Calculated properties

We ran HSE06 on chalcopyrite CuGaS2 (+2.4% biaxial strain in the (100) plane) and found that its calculated band gap Eg is 2.06 eV. Experiment gives unstrained CuGaS2 (I-42d) a band gap of 2.53 eV.
When BaTaO3 (space group Pm-3m) (-2% biaxial strain in the (111) plane) is calculated with rev-vdW-DF2, the cell volume per atom is 13.5 Å^3/atom.
When CoAgSb4 (space group P21/c) is calculated with PBE, the mass per unit volume is 7.814 g cm⁻³, the average distance from each atom to its closest neighbor is 2.558 Å, the unit-cell parameter a is 6.615 Å, the cell length b is 6.569 Å, the unit cell dimension c is 6.397 Å and the cell angle beta (conventional cell) is 91.53 °.
We ran SevenNet-0 (machine-learned potential) on cubic Laves phase Au2Pb (+1.2% biaxial strain in the (110) plane) (remark: without LO-TO splitting) and found that its highest optical phonon frequency at Γ is 146 cm⁻¹.
When Co4AgCu3 (space group I4/mmm) is calculated with EAM (force field), the VRH shear modulus G is 45.08 GPa, the VRH Young's modulus is 121.3 GPa, the elastic stiffness c11 is 161.9 GPa, the elastic stiffness c12 is 121.0 GPa, the elastic stiffness c13 is 113.9 GPa and the elastic stiffness c33 is 154.2 GPa.
When Zr9Fe6CoIn14 (space group Fm-3m) is calculated with PBE, the ΔEf is -0.24 eV per atom.
When zeta′-Au5Sn (-2.25% biaxial strain in the (0001) plane, other dimensions held) is calculated with PBE, the average distance from each atom to its closest neighbor is 2.897 Å, the shortest Sn–neighbor distance in the first coordination shell is 2.914 Å and the d_max from Sn to its first coordination shell is 2.984 Å.
We ran PBEsol on TiO2 (space group Pnma) (+1.5% biaxial strain in the (010) plane) and found that its strain energy Es is 4.398 meV per atom and its mean in-plane stress σ∥ (positive = tensile) is 3.045 GPa.
When zircon-type EuVO4 is calculated with PBEsol, the cell volume per atom is 13.8 Å^3/atom.
When rock salt RbH (space group Fm-3m) is calculated with PBEsol, the cell volume per atom is 26.0 Å^3/atom. Experiment gives it a volume of 27.50 Å³/atom (diffraction).
We ran vdW-DF-C09 on CuBiBr2I2 (space group P2/m) (at 1.5 GPa) and found that its me* is 0.38 m0.
When YAlO3 (space group Pnma) is calculated with HSE06@PBE, the calculated band gap Eg is 7.60 eV.
When ScInN2 (space group Cm) is calculated with PBEsol, the shortest In–neighbor distance in the first coordination shell is 2.268 Å and the d_max from In to its first coordination shell is 2.364 Å.
When MgInAlO4 (space group R3m) (+1% uniaxial strain along [1-100]) is calculated with r2SCAN, the calculated minimum direct energy gap is 3.241 eV.
We ran CHGNet 0.3.0 (machine-learned potential) on NbWTi2O8 (space group Cm) and found that its cell volume per atom is 13.5 Å^3/atom.
When an ultrathin sheet of NbWTe3S is calculated with PBEsol, the average distance from each atom to its closest neighbor is 2.581 Å, the distance between the outermost atomic planes is 3.929 Å, the unit-cell parameter a is 6.873 Å, the cell length b is 11.88 Å and the avg. NN distance at the Te site (3 neighbors) is 2.763 Å.
We ran PBE on InGaN2 (space group P-4m2) and found that its unit-cell parameter a is 3.378 Å, its unit cell dimension c is 4.841 Å, its mass per unit volume is 6.388 g cm⁻³ and its average distance from each atom to its closest neighbor is 2.040 Å.
We ran PBE on Pd2Ni5Au3B2 (space group F-43m) and found that its highest spin moment of any atom is 0.550 μ_B.
We ran RPBE on CoAl3 (space group P4/mmm) (-1.2% uniaxial strain along [100]) and found that its cell volume per atom is 14.5 Å^3/atom.
When Ga6AlInP8 (space group Pm) (+0.8% uniaxial strain along [010]) is calculated with GFN1-xTB (tight binding), the cell volume per atom is 22.7 Å^3/atom.
We ran PBEsol on Be (space group P63/mmc) and found that its density of states N(E) averaged over approximately EF ± 0.2 eV is 0.059 states/eV per atom, its VRH shear modulus G is 158.4 GPa, its VRH Young's modulus is 333.6 GPa, its elastic stiffness c11 is 317.8 GPa, its elastic stiffness c12 is 31.42 GPa and its elastic stiffness c13 is 10.42 GPa. Experiment gives it a shear modulus of 138 GPa (polycrystal, structural-grade sheet), a Young's modulus of 310 GPa (hcp), a C11 of 292 GPa (single crystal), a C12 of 27.4 GPa (hexagonal, single crystal, 225 K) and a C13 of 14 GPa (single crystal, 300 K).
We ran PBEsol on RuCo4Si10 (space group C2/m) and found that its density of states N(E) averaged over approximately EF ± 0.4 eV is 0.345 states/eV per atom.
When kalininite (ZnCr2S4) (-1% uniaxial strain along [001]) is calculated with PET-OMat-S (machine-learned potential), the lowest zone-center optical phonon frequency (negative if imaginary) is 118.2 cm⁻¹.
When Fe2CuPt3Ni2 (space group Pmmm) is calculated with PBEsol (remark: not the ground state), the mass per unit volume is 14.22 g cm⁻³, the average distance from each atom to its closest neighbor is 2.601 Å, the unit-cell parameter a is 3.724 Å, the cell length b is 3.764 Å, the unit cell dimension c is 7.312 Å and the avg. NN distance at the Cu site (12 neighbors) is 2.616 Å.